DFT results

hexagonal InN2Ti4Zn (space group P-6m2) / r²SCAN / density of states within about 0.2 eV of the Fermi level: 0.460 states/eV per atom
Ir3CuAl4 (space group P4/mmm) / SevenNet-0 (machine-learned potential) / lowest optical phonon at the zone centre (negative if imaginary): 43.82 cm⁻¹
tetragonal Cu2W (space group I4/mmm), on the lattice of TaCu2 / PET-OMat-S (machine-learned potential) / lowest optical phonon at the zone centre (negative if imaginary): 123.5 cm⁻¹
tetragonal CaMn2P2 (space group I4/mmm) / PBEsol / density of states within about 0.4 eV of the Fermi level: 0.767 states/eV per atom / spin polarisation near the Fermi level: -28.94 % / largest spin moment on one atom: 0.995 μB [experimental value: CaMn2P2 (P-3m1): ordered moment = 4.2 μB (for Mn, give or take 0.5, at a low temperature, by neutron diffraction, on a single crystal)]
NbMo5 (space group Cmmm) / HSE06 / volume: 15.8 Å³ per atom
orthorhombic Cu4MgTi (space group Cmmm) / r2SCAN+SOC / volume: 13.3 Å³ per atom
CaTi2O4-type Al2MgO4 / GW (G0W0 from r2SCAN) / theoretical smallest direct gap: 8.306 eV
tetragonal GeRhZr4 (space group I422) / PET-OMAD-S (machine-learned potential) / shear modulus (Hill average): 38.20 GPa / Young's modulus (Hill average): 103.7 GPa / elastic constant C11: 173.0 GPa / elastic constant C12: 101.9 GPa / elastic constant C13: 93.30 GPa / elastic constant C33: 166.5 GPa
rhombohedral C2MgMnO6 (space group R-3) / r2SCAN+rVV10 / net magnetic moment: 0.50 μB per atom
HfSiO4 (space group F-43m) / LDA / volume: 22.8 Å³ per atom [experimental value: HfSiO4 (I41/amd): volume = 10.73 Å³/atom (diffraction)]
cubic AgCu (space group Fd-3m) / TM (remark: doubtful: it includes the strain energy of another functional's geometry) / formation energy: 0.14 eV per atom
orthorhombic ordered Al0.8Ga0.2N (space group Immm) / LDA (remark: doubtful: it includes the strain energy of another functional's geometry) / formation energy: -1.38 eV per atom
BeZnSi2Sb2P2 (space group C2) / LC-ωPBE / volume: 20.8 Å³ per atom
rhombohedral AlAsPTl (space group R3m) / SG4 / shear modulus (Hill average): 30.90 GPa / Young's modulus (Hill average): 79.84 GPa / elastic constant C11: 113.1 GPa / elastic constant C12: 44.22 GPa / elastic constant C13: 35.75 GPa
rhombohedral Bi2PdPt2 (space group R-3m) / LDA / density of states within about 0.2 eV of the Fermi level: 0.416 states/eV per atom
trigonal ordered RuSi0.5Ge1.5 (space group P3m1) / PBEsol (remark: without LO-TO splitting) / highest zone-center phonon frequency: 312 cm⁻¹